Simulation summary

[WC] Cu6Pb [R-3m]: density of states within about 0.2 eV of the Fermi level = 0.296 states/eV per atom
[MGGAC] Ca2HgO2Br2 [C2/m]: hole mass (harmonic mean over directions) = 1.224 m_e
[PBEsol] V2AgO6 [P-1]: magnetic moment = 0.11 μB/atom
[r²SCAN] ZrPd6Ga [Amm2], +0.5% isotropic strain within the (001) plane: density of states within about 0.4 eV of the Fermi level = 0.404 states/eV per atom, energy relative to the unstrained cell = 0.666 meV/atom, mean in-plane stress, positive in tension = 1.397 GPa
[MACE-MPA-0 (machine-learned potential)] Ta2CrZn [P4/mmm]: shear modulus (Hill average) = 44.80 GPa, Young's modulus (Hill average) = 121.2 GPa, elastic constant C11 = 228.7 GPa, elastic constant C12 = 121.1 GPa, elastic constant C13 = 127.3 GPa, elastic constant C33 = 125.0 GPa
[LDA] Fe2Co [Cmcm]: volume = 10.5 Å³/atom
[PBEsol+D3(BJ)] Rb2ZnF2I2 [I4/mmm]: computed band gap = 2.61 eV
[MS0] PbTeS4 [P2/m] (remark: doubtful: it includes the strain energy of another functional's geometry): formation energy = 0.09 eV/atom
[vdW-DF2] Mg2N2S [C2/m]: density of states within about 0.4 eV of the Fermi level = 0.377 states/eV per atom
[PBEsol] MgHfN2 [P3m1], -0.5% isotropic strain within the (11-20) plane: volume = 12.2 Å³/atom
[HSE06+D3(BJ)] AlSBr [P21/m], same cell size and shape as AlSCl: computed smallest direct gap = 3.864 eV
[r²SCAN] Nb2VNi [Ama2], +0.8% uniaxial strain parallel to [010]: density of states within about 0.2 eV of the Fermi level = 1.287 states/eV per atom, energy relative to the unstrained cell = 0.652 meV/atom, uniaxial stress, positive in tension = 1.625 GPa
[LDA] PbCdSn2TeSe3 [C2] (remark: doubtful: the gap is so narrow that the bands may be crossed or inverted): computed band gap = 0.09 eV
[HSE06] LiAlSe2 [I-42d], -1.6% uniaxial strain parallel to [100]: computed band gap = 4.02 eV [experiment: unstrained LiAlSe2 (Pna21): band gap = 3.6 eV (powder, optical band gap)]
[r2SCAN+D3(BJ)] CBr3F [Pnma], at p = 1.5 GPa: lowest optical phonon at the zone centre (negative if imaginary) = 23.51 cm⁻¹
[HSE06] V2CoIrSi2 [P-4m2], +1% uniaxial strain parallel to [110]: computed smallest direct gap = 1.301 eV, energy relative to the unstrained cell = 0.968 meV/atom, uniaxial stress, positive in tension = 2.228 GPa